compound  symmetry  system  method  remark  result  measured
La2O2Se  I4/mmm  +1% biaxial strain parallel to (001)  MS1  -  calculated smallest direct gap 3.042 eV  -
Zr2Te  P63/mmc  cell parameters taken from Zr2Se  DFT-HSE06  -  lowest optical phonon at the zone centre (negative if imaginary) 81.38 cm⁻¹  -
ZrNb  Fd-3m  -  MACE-MPA-0 (machine-learned potential)  -  volume 20 Å³ per atom  -
In6AlAs6P  R3m  -  PET-MAD-S 1.6 (machine-learned potential)  without LO-TO splitting  highest zone-center phonon 421 cm⁻¹  -
LiTlZrF6  P312  -  PBEsol0  -  calculated band gap 7.5 eV  -
Cd2SeTe  I-42d  -  rSCAN  -  calculated band gap 1.0 eV  -
GeSi3  P-4m2  P = 1 GPa  DFT-PBEsol  without LO-TO splitting  highest zone-center phonon 493 cm⁻¹  Si0.75Ge0.25 (diamond-type random alloy, Fd-3m): highest zone-centre phonon = 502 cm⁻¹ (film, 300 K, Raman scattering)
Heusler MnFe2Si  -  -  DFT-HSE06  doubtful  lowest optical phonon at the zone centre (negative if imaginary) -328.8 cm⁻¹  -
AuAl  P213  on the lattice of PtAl  AM05  -  density of states within about 0.2 eV of the Fermi level 0.177 states/eV per atom  -
YTiIr2  P4/mmm  -  vdW-DF-cx  -  volume 17 Å³ per atom  -
ZrAu3  P63/mmc  -  PET-MAD-S 1.6 (machine-learned potential)  -  lowest optical phonon at the zone centre (negative if imaginary) 15.12 cm⁻¹  -
Ti2ZnN MAX phase  -  +1% biaxial strain parallel to (0001)  DFT-PBEsol  without LO-TO splitting  highest zone-center phonon 619 cm⁻¹  -
NbV2SiC4  P3m1  -  RPA@r²SCAN  -  formation energy 0.1 eV per atom  -
Cu2Al3  P-3m1  -  DFT-HSE06  -  formation energy -0.2 eV per atom  -
NaGeSb  R3m  -  PET-OMat-S (machine-learned potential)  -  lowest optical phonon at the zone centre (negative if imaginary) 90.27 cm⁻¹  -
Cs4Sn3PbSb4  P3m1  under biaxial strain of -2.4% in the (10-10) plane, other dimensions fixed  DFT-HSE06  -  lowest optical phonon at the zone centre (negative if imaginary) 31.16 cm⁻¹  -
2H-TaS2  P63/mmc  -1.5% uniaxial strain along [11-20]  rVV10  -  volume 20 Å³ per atom  unstrained TaS2 (P63/mmc): volume = 19.18 Å³/atom (diffraction)
MoTlOCl4  C2  -  rVV10  -  volume 24 Å³ per atom  -
LuBrI2  P21/m  -0.75% biaxial strain in the (010) plane  r²SCAN+D3(BJ)  -  volume 36 Å³ per atom  -
YNbS4  C2/c  -  DFT-r2SCAN  -  hole mass (harmonic mean over directions) 0.442 m_e  -
AuGePSe  R3m  -  DFT-HSE06  without LO-TO splitting  highest zone-center phonon 423 cm⁻¹  -
Sr2ZnO2Br2  C2/m  under biaxial strain of +1% in the (100) plane, other dimensions fixed  DFT-r2SCAN  -  lowest optical phonon at the zone centre (negative if imaginary) 57.34 cm⁻¹; mean electronic relative permittivity 3.465; long-wavelength refractive index (mean over directions) 1.861  -
Ag3GaP2O8  C2/m  -  DFT (LDA)  doubtful: it includes the strain energy of another functional's geometry  formation energy -1.8 eV per atom  -
Mo2Ru4IrAl  R-3m  -  DFT-PBEsol  -  calculated band gap 0.0 eV  -
Mg2HgZn2S5  R3m  on the lattice of Mg2HgZn2Se5  DFT-HSE06  -  calculated band gap 1.7 eV  -
ZnGa2SiAs2P2  Fmm2  -  DFT-HSE06  -  calculated band gap 1.9 eV  -
Ca4AsPF2  Pmm2  -  SevenNet-l3i5 (machine-learned potential)  -  transverse speed of sound in a polycrystal 3.170 km/s; elastic Debye temperature 371.4 K  -
Mg2YAu2  I4/mmm  -  optB88-vdW  -  volume 21 Å³ per atom  -
Th3Te3H3IBr2  Cm  -  SevenNet-0+D3(BJ) (machine-learned potential)  without LO-TO splitting  highest zone-center phonon 1004 cm⁻¹  -
Sc4Zr2Al2ON  I4/mmm  cell parameters taken from Sc4Zr2In2ON  DFT-PBEsol  -  mean distance to the nearest neighbour 2.377 Å; mean distance from the Al site to its 12 nearest neighbours 3.126 Å  -
MnNi2Zn4  R-3m  -  WC  -  density of states within about 0.2 eV of the Fermi level 0.521 states/eV per atom; spin polarisation near the Fermi level -21.23 %; largest spin moment on one atom 3.388 μB  -
CdZn3Se4  P-4m2  +1.5% biaxial strain in the (110) plane, other dimensions held  CHGNet 0.3.0 (machine-learned potential)  without LO-TO splitting  highest zone-center phonon 181 cm⁻¹  -